PuBiBa2O6 [C2/m] by DFT-r2SCAN -> calculated least direct gap 1.37 eV, calculated band gap with spin-orbit coupling 1.22 eV
Cs2HfI5Cl [I4mm] by DFT-HSE06 -> calculated least direct gap 3.00 eV, calculated band gap with spin-orbit coupling 2.70 eV, calculated least direct gap with spin-orbit coupling 2.70 eV
C19H19NO [Cc] by DFT-HSE06 -> calculated least direct gap 4.43 eV, calculated band gap with spin-orbit coupling 4.43 eV
Cd2DySbO6 [R3] by DFT-HSE06 (remark: 4f levels left out) -> calculated least direct gap 3.46 eV, calculated band gap with spin-orbit coupling 3.45 eV, calculated least direct gap with spin-orbit coupling 3.45 eV
FeRbBr3 [P-1] by DFT-HSE06 -> calculated least direct gap 3.90 eV
AsTeAt [P3m1] by DFT-HSE06 -> calculated least direct gap 1.32 eV, calculated band gap with spin-orbit coupling 0.51 eV, calculated least direct gap with spin-orbit coupling 0.70 eV
FeSb3P4O16 [Pm] by DFT-HSE06 -> calculated least direct gap 1.90 eV, calculated band gap with spin-orbit coupling 1.88 eV
La2ZnTiO6 [P21/c] by GW (G0W0 from r2SCAN) -> calculated least direct gap 5.01 eV, quasiparticle weight at valence top 0.77, quasiparticle weight at conduction bottom 0.75, calculated band gap with spin-orbit coupling 5.00 eV, calculated least direct gap with spin-orbit coupling 5.00 eV; vs measured: band gap = 3.9 eV (powder, diffuse reflectance)